| Crystal | Space group | System | Theory | Remark | Result | experiment |
|---|---|---|---|---|---|---|
| cristobalite-type BAsO4 | - | pressurized to 9 GPa | r²SCAN | doubtful | direction-averaged hole mass mh (harmonic mean) 2.802 mₑ | - |
| fluorite-type NbH2 | Fm-3m | -1.2% uniaxial strain along [001] | PET-OMat-S (machine-learned potential) | - | average volume per atom 8.0 Å^3/atom | unstrained NbH2 (Fm-3m): volume = 7.92 Å³/atom (diffraction) |
| D022 NbGa3 | - | using the NbAl3 cell parameters | GGA-PBE | - | density of states N(E) averaged over approximately EF ± 0.2 eV 0.162 states/eV per atom; average Fermi velocity 3.337 10⁵ m/s | - |
| AgBiS2 | R-3m, #166 | - | GGA-PBEsol | - | D_calc 7.450 g/cm^3; ⟨dNN⟩ 2.744 Å; unit cell dimension a 3.989 Å; lattice parameter c 18.48 Å; mean Ag-site bond distance (CN = 6) 2.717 Å | a = 4.07, c = 19.06 Å (β, matildite); AgBiS2 (phase not stated): density = 7.02 g/cm³ (300 K, X-ray density) |